Calculated properties

## rhombohedral KLaSTe (R3m, rhombohedral)
HSE06 hybrid DFT results
theoretical energy gap: 2.4 eV

## ilmenite-type lithium niobate (R-3, rhombohedral), +4.5% shear deformation between [1-100] and [11-20]
HISS results
theoretical energy gap: 6.3 eV
measured: unstrained LiNbO3 (R3c): optical gap = 3.9 eV (single crystal)

## rhombohedral ordered Hg<sub>0.2</sub>Zn<sub>0.8</sub>Te (R3m, rhombohedral), +3% [1-100] uniaxial strain, lateral dimensions fixed
DFT (PBEsol) results
theoretical energy gap: 0.3 eV

## tetragonal intermetallic NbPd<sub>2</sub>Al (P4/mmm, tetragonal), external pressure of 6 GPa
HISS results
theoretical energy gap: 0.0 eV

## trigonal Sn<sub>3</sub>SeS<sub>5</sub> (P3m1, trigonal)
DFT-LDA results
theoretical energy gap: 0.8 eV

## tetragonal LaVO<sub>4</sub> (lanthanum vanadate) (I4<sub>1</sub>/a, tetragonal)
GW (G0W0 from r2SCAN) results
theoretical energy gap: 5.1 eV
measured: LaVO4 (monoclinic monazite, P21/c): band gap = 3.5 eV (powder)

## trigonal yttrium hafnium nitride Y<sub>2</sub>HfN<sub>3</sub> (P-3m1, trigonal)
r2SCAN meta-GGA results
theoretical energy gap: 0.0 eV

## tetragonal silver manganese indium telluride AgMn<sub>2</sub>InTe<sub>4</sub> (I-42m, tetragonal)
PBEsol+DMFT results
theoretical energy gap: 1.2 eV